Computed values

## Co7RuNi2 (P3m1)
SevenNet-l3i5 (machine-learned potential) results
volume: 11.3 Å³/atom

## hexagonal Kr (P6$_{3}$/mmc)
MACE-MPA-0+D3(BJ) (machine-learned potential) results
volume: 50.4 Å³/atom

## Cs3Ag2I (P4/mmm)
MACE-MPA-0+D3(BJ) (machine-learned potential) results
volume: 43.7 Å³/atom

## MgZn2Hg2Te5 (Imm2)
PBEsol results
volume: 31.6 Å³/atom

## tetragonal CuRuTi$_{6}$ (I4/mmm)
PET-MAD-S 1.6 (machine-learned potential) results
volume: 15.8 Å³/atom

## Na3Sc3Ga2N6 (P-6), -0.8% biaxial strain in the (0001) plane
SevenNet-l3i5 (machine-learned potential) results
volume: 13.6 Å³/atom

## cubic Cu (Fm$\bar{3}$m)
LDA results
volume: 11.0 Å³/atom
measured: volume = 11.81 Å³/atom (diffraction)

## Y4AuAsSe2 (Imma)
PET-OMAD-S (machine-learned potential) results
volume: 23.8 Å³/atom

## orthorhombic Al$_{6}$CuNi$_{2}$Pt$_{3}$ (Cmmm), (001) in-plane biaxial strain of -0.75%
r2SCAN results
volume: 13.3 Å³/atom

## rhombohedral In$_{4}$HgAs$_{4}$Se (R3m)
MACE-MPA-0+D3(BJ) (machine-learned potential) results
volume: 29.0 Å³/atom

## tetragonal NbTiPbBaO$_{6}$ (I4/mmm), at p = 1.5 GPa
PBEsol results
volume: 12.7 Å³/atom

## orthorhombic MoCa$_{2}$SrN$_{4}$ (Pmn2$_{1}$)
N12 results
volume: 17.0 Å³/atom

## trigonal VNbTaN$_{3}$ (P3m1), (0001) in-plane biaxial strain of +0.5%
WC results
volume: 10.1 Å³/atom

## Sc3TeS2 (P-3m1)
r2SCAN+D3(BJ) results
volume: 22.3 Å³/atom

## orthorhombic InCuS$_{2}$ (Fdd2), I$\bar{4}$-ordered
r2SCAN results
volume: 21.2 Å³/atom
measured: InCuS2 (I-42d): volume = 21.04 Å³/atom (diffraction)

## trigonal Sc$_{5}$SbS$_{4}$Te$_{5}$ (P3m1)
r2SCAN+D3(BJ) results
volume: 26.4 Å³/atom